beta-Si$_3$N$_4$; DFT (PBEsol); electron band mass: 0.49 mₑ; vs measured: Si3N4 (amorphous): electron mass = 0.5 m_e (film, approximate value)
Mg2SnSiN4 [I-4]; PBE+D3(BJ); calculated smallest valence-to-conduction band gap at the same k-point: 2.473 eV
RbO$_4$Cl [F$\bar{4}$3m]; PET-OMAD-S (machine-learned potential); mean atomic volume: 18.6 A^3/atom; vs measured: volume = 18.65 Å³/atom (diffraction)
ScSb$_3$Se$_4$Te$_2$ [R3m], -1% isotropic strain within the (0001) plane; PBE+D3(BJ); unit cell dimension a: 4.006 Å; cell parameter along the c axis: 58.13 Å; ρ: 6.051 g cm⁻³; nearest-neighbor distance averaged over all atoms: 2.844 Å; minimum first-shell distance around Sb: 2.778 Å; maximum first-shell bond length around antimony: 3.036 Å
Ga$_2$Se$_2$Te, nanosheet; DFT (PBE); electron work function: 5.31 eV
Ba$_3$HfSn$_2$O$_9$ [Cmmm], same cell size and shape as Ba$_3$HfTi$_2$O$_9$; DFT (PBEsol); nearest-neighbor distance averaged over all atoms: 2.185 Å; ⟨d$_{NN}$⟩ (Sn site, 6-fold coordination): 2.021 Å
Pt$_2$Al$_3$ [P$\bar{3}$m1], -2.4% isotropic strain within the (0001) plane; optB86b-vdW; calculated band gap E$_g$: 0.00 eV
CoNiSn$_2$ [P4/mmm]; PET-OMat-S (machine-learned potential); E$_{form}$: 0.08 eV/atom
ordered W$_{0.5}$Mo$_{0.5}$S$_{0.75}$Te$_{1.25}$ [Pm]; PBE+D3(BJ); directional harmonic mean hole mass ⟨1/m$_h$*⟩⁻¹: 2.251 mₑ
cubic GaSb; PBE+D3; mean atomic volume: 29.6 A^3/atom
PbSn [R-3m]; DFT (PBE); mean atomic volume: 30.1 A^3/atom
GeSi5 [P3m1]; DFT (PBE); elastic-constant Debye temperature T$_D$: 552.3 K
HfSiO4 [P321]; DFT (PBEsol); electron band mass: 0.66 mₑ
Cd$_2$HfPbO$_6$ [I4/m]; RPBE; calculated band gap E$_g$: 0.73 eV
Mg$_4$As$_2$Se [P4/mmm]; DFT (LDA); unit cell dimension a: 5.380 Å; cell parameter along the c axis: 5.292 Å; ρ: 3.534 g cm⁻³; nearest-neighbor distance averaged over all atoms: 2.652 Å
zircon-type GdVO$_4$, -1% isotropic strain within the (001) plane; SevenNet-0 (machine-learned potential); mean atomic volume: 14.1 A^3/atom; vs measured: unstrained GdVO4 (I41/amd): volume = 13.63 Å³/atom (diffraction)